When W2Zr (Fd-3m) is measured, the volume is 18.40 Å³/atom (diffraction). When W2Zr (Fd-3m) is calculated with r2SCAN meta-GGA, the volume per atom is 18.5 Å³/atom.